{"formula": "MnTe", "sg": "R-3m, rhombohedral", "xc": "WC+U", "magnetic moment [μB/atom]": 0.0}
{"formula": "FeN2V", "sg": "P-4m2, tetragonal", "case": "under uniaxial strain of -1% in the [100] direction", "xc": "r2SCAN meta-GGA", "density of states within about 0.2 eV of the Fermi level [states/eV per atom]": 0.704, "mean Fermi velocity [10⁵ m/s]": 2.436, "spin polarisation near the Fermi level [%]": -30.91, "largest spin moment on one atom [μB]": 2.448}
{"formula": "Co3Mo3Ta2", "sg": "Amm2, orthorhombic", "case": "P = 9 GPa", "xc": "DFT (PBEsol)", "density of states within about 0.2 eV of the Fermi level [states/eV per atom]": 1.183}
{"formula": "Zn3CdSn2O8", "sg": "Pm", "case": "-2.4% uniaxial strain along [001]", "xc": "DFT (PBEsol)", "computed smallest direct gap [eV]": 0.755}
{"formula": "Al4Cu3LiO8", "sg": "C2, monoclinic", "xc": "SevenNet-l3i5 (machine-learned potential)", "formation energy [eV/atom]": -2.1}
{"formula": "Sn", "sg": "Fd-3m", "case": "at 8 GPa", "measured": "Sn (Fd-3m) at ambient pressure: volume = 34.19 Å³/atom (diffraction)", "xc": "DFT (PBE)", "volume [Å³/atom]": 32}
{"formula": "α-MnS", "sg": "Fm-3m", "case": "on the lattice of MnSe", "measured": "unstrained MnS (rock salt, Fm-3m): highest zone-centre phonon = 185 cm⁻¹ (infrared reflectance)", "xc": "DFT (PBEsol)", "remark": "without LO-TO splitting", "highest zone-center phonon [cm-1]": 129}
{"formula": "HfSSe", "sg": "P3m1, trigonal", "xc": "rev-vdW-DF2", "lowest optical phonon at the zone centre (negative if imaginary) [cm⁻¹]": 106.6}
{"formula": "Al2BiO6Y", "sg": "P-3m1, trigonal", "case": "lattice parameters set to LaBiAl2O6 values", "xc": "DFT (PBEsol)", "computed band gap [eV]": 1.9}
{"formula": "In5N6Sc", "sg": "P31m, trigonal", "xc": "DFT-LDA", "density [g/cm³]": 6.534, "mean distance to the nearest neighbour [Å]": 2.112, "lattice constant a [Å]": 6.062, "lattice constant c [Å]": 5.615, "mean distance from the Sc site to its 4 nearest neighbours [Å]": 2.079}
{"formula": "GePbSi", "sg": "Imma, orthorhombic", "xc": "DFT (PBEsol)", "volume [Å³/atom]": 27}
{"formula": "D022 Ga3Ta", "case": "+2% equibiaxial strain in (001), other strain components zero", "xc": "PET-OMAD-S (machine-learned potential)", "lowest optical phonon at the zone centre (negative if imaginary) [cm⁻¹]": 73.83}